Simulation summary

crystal  space group  case  method  remark  result  measured
Sr-doped polar orthorhombic HfO2 (Pca2₁) with Sr on 3.12% of cation sites and charge-compensating vacancies on 1.56% of O sites  -  (111) film at +2% biaxial strain, one quasi-random Hf31SrO63 cell  DFT (LDA)  not checked against measurements  cell parameter a 5.235 Å; unit-cell parameter b 5.024 Å; unit-cell edge c 5.052 Å  -
Eu-doped polar orthorhombic Hf0.5Zr0.5O2 (Pca2₁) with Eu on 18.8% of cation sites and charge-compensating vacancies on 4.69% of O sites  -  stress-free, one quasi-random Hf13Zr13Eu6O61 cell  r²SCAN+rVV10  not checked against measurements; the polar phase is strongly distorted; a more distorted form of the stress-free polar phase is lower  cell parameter a 5.260 Å; unit-cell parameter b 5.147 Å; unit-cell edge c 5.157 Å  -
Y-doped polar orthorhombic ZrO2 (Pca2₁) with Y on 18.8% of cation sites and charge-compensating vacancies on 4.69% of O sites  -  stress-free, one quasi-random Zr26Y6O61 cell  r²SCAN+rVV10  the polar phase is strongly distorted; a more distorted form of the stress-free polar phase is lower  cell parameter a 5.240 Å; unit-cell parameter b 5.129 Å; unit-cell edge c 5.163 Å  -
cation-codoped polar orthorhombic HfO2 containing Y (6.25% of cation sites) and Ta (6.25% of cation sites)  -  stress-free, one quasi-random Hf28Y2Ta2O64 cell  r²SCAN+rVV10  not checked against measurements  cell parameter a 5.239 Å; unit-cell parameter b 5.030 Å; unit-cell edge c 5.055 Å  -
hexagonal YIr3B2  P6/mmm, No. 191  -  DFT-r2SCAN  -  unit-cell edge length a 5.444 Å; unit-cell edge length c 3.126 Å  -
neodymium-doped TiO2 anatase (2 Nd in place of titanium and 1 vacant oxygen site in 8 formula units)  -  lowest arrangement found, stress-free, space group P1, the ideal anatase cell's axes a ≤ b  DFT (LDA)  not checked against measurements; the anatase cell is probably only metastable; the anatase cell is partly reconstructed  lattice parameter along the a axis 3.679 Å; b lattice parameter 3.880 Å; cell parameter along the c axis 10.683 Å; formula unit volume Vfu 37.54 Å3; max. cell-angle deviation from 90° 8.8 °  -
ZrO2:Si (Pca2₁, Si on 6.25% of cation sites)  -  (001) film at -2% biaxial strain, one quasi-random Zr30Si2O64 cell  DFT-PBEsol  not checked against measurements  cell parameter a 5.184 Å; unit-cell parameter b 4.938 Å; unit-cell edge c 5.101 Å  -
BaGe  Cmcm  axes c < a < b  RPBE  -  unit-cell edge length a 5.124 Å; b-axis lattice constant 12.386 Å; unit-cell edge length c 4.418 Å  a = 5.057, b = 11.942, c = 4.299 Å (on the paper's own axes)
Ga-substituted Al0.67Sc0.33N in the layered hexagonal phase, kept flat, with Ga at 8.33% cation-site occupancy  -  clamped to the wurtzite phase's (0001) plane at +2% biaxial strain, one quasi-random Al28Sc16Ga4N48 cell  DFT (LDA)  not checked against measurements  cell parameter a 3.313 Å; unit-cell edge c 4.366 Å  -
Ti-substituted wurtzite Zn0.67Mg0.33O (cation-site fraction 2.08%) with compensating cation vacancies (cation-site fraction 2.08%)  -  stress-free, one quasi-random Zn30Mg16TiO48 cell  DFT-HSE06  not checked against measurements  cell parameter a 3.265 Å; unit-cell edge c 5.174 Å  -
wurtzite GaN alloyed with Ca and Ti at 16.7% and 16.7% of the cation sites, respectively  -  stress-free, one quasi-random Ga32Ca8Ti8N48 cell  DFT-HSE06  not checked against measurements  cell parameter a 3.305 Å; unit-cell edge c 5.254 Å  -
rutile TiO2 with 2 Y for Ti and 1 O vacancy in 8 formula units  -  lowest arrangement found, stress-free, space group Imm2, the ideal rutile cell's axes a ≤ b  DFT-PBEsol  not checked against measurements  lattice parameter along the a axis 4.757 Å; b lattice parameter 4.757 Å; cell parameter along the c axis 3.126 Å; formula unit volume Vfu 35.16 Å3; max. cell-angle deviation from 90° 6.3 °  -